We ran DFT-PBE on PdCuYO$_4$ (C2/c, no. 15) and found that its net moment is 0.03 μB/atom.
We ran r2SCANh on CuGa2PN4 (I-4) and found that its net moment is 0.00 μB/atom.
Experimentally, CuBaF4 (Cmc21) has a volume of 14.46 Å³/atom (diffraction). When CuBaF$_4$ (Cmc2$_1$, no. 36) is calculated with r2SCAN+rVV10, the volume is 14.1 Å³/atom.
We ran r2SCAN+U on CaCo2O4 (I41/a) and found that its density is 4.76 g/cm³ and its energy above competing phases is 103 meV/atom.
We ran DFT (r2SCAN) on Hg$_2$Ag$_5$Cl$_9$ (I4/mmm, no. 139) and found that its net moment is 0.00 μB/atom.
When Tl$_2$NaO$_2$Cl$_3$ (Pmmn, no. 59) is calculated with hybrid DFT (HSE06), the calculated band gap is 0.76 eV.
We ran DFT-PBE on Ni$_5$La$_2$B$_4$ (C2/m, no. 12) and found that its energy of formation is -0.47 eV/atom.
We ran DFT (r2SCAN) on Pb2CdF6 (P-62m) and found that its energy of formation is -2.52 eV/atom.
We ran r2SCAN+rVV10 on CuC$_2$O$_4$·2H$_2$O (C2/m, no. 12) and found that its largest atomic moment is 0.71 μB, its magnetisation is 0.00 T and its lead of parallel spins over the best other order is -46 meV per magnetic atom.
We ran r2SCAN+rVV10 on K$_2$SiO$_3$ (C2/m, no. 12) and found that its net moment is 0.00 μB/atom.
We ran DFT (r2SCAN) on FeTiGe (P-62m, no. 189) and found that its density is 6.93 g/cm³, its energy above competing phases is 17 meV/atom, its cohesive energy is 4.91 eV/atom and its states at Fermi level is 0.51 per eV per atom.
When FeS$_2$O$_6$F$_2$ (C2, no. 5) is calculated with r2SCAN+U, the density is 2.86 g/cm³ and the energy above competing phases is 28 meV/atom.
We ran DFT-PBE on Ru$_4$EuB$_4$ (P4$_2$/nmc, no. 137) and found that its density is 9.31 g/cm³, its energy above competing phases is 72 meV/atom, its cohesive energy is 6.33 eV/atom and its states at Fermi level is 1.13 per eV per atom.
When BeH2F2 (P43212) is calculated with DFT-PBE, the volume is 9.6 Å³/atom.
We ran DFT (r2SCAN) on MgY$_2$N (P6$_3$/mmc, no. 194) and found that its largest atomic moment is 0.12 μB, its magnetisation is 0.14 T, its size of the spin polarisation at Fermi level is 8 % and its lead of parallel spins over the best other order is 41 meV per magnetic atom.
When FeCoMg$_2$O$_4$ (Imma, no. 74) is calculated with r2SCAN+U, the calculated band gap is 1.75 eV.
We ran DFT (r2SCAN) on IrP$_3$H$_6$ (P-31m, no. 162) and found that its density is 3.47 g/cm³ and its cohesive energy is 3.40 eV/atom.
We ran r2SCAN+U on Cr2Nb4O13 (C2/m) (remark: the magnetic order is undecided) and found that its largest atomic moment is 2.40 μB, its magnetisation is 0.24 T and its lead of parallel spins over the best other order is 0.0 meV per magnetic atom.
We ran r2SCAN+rVV10 on BiKRbAs (P2$_1$2$_1$2$_1$, no. 19) and found that its energy of formation is -0.52 eV/atom.
When InLiRb$_2$F$_6$ (Fm-3m, no. 225) is calculated with PBE0, the calculated band gap is 8.56 eV.
We ran DFT (r2SCAN) on BaRh4Sb12 (Im-3) and found that its net moment is 0.00 μB/atom.
We ran r2SCAN+rVV10 on CdBaLi$_2$S$_3$ (P6$_3$mc, no. 186) and found that its energy of formation is -1.50 eV/atom.
When KAsSeS (Cm, no. 8) is calculated with DFT (r2SCAN), the energy of formation is -0.72 eV/atom.
We ran hybrid DFT (HSE06) on GaKCs$_2$As$_2$ (Ibam, no. 72) and found that its calculated band gap is 1.40 eV.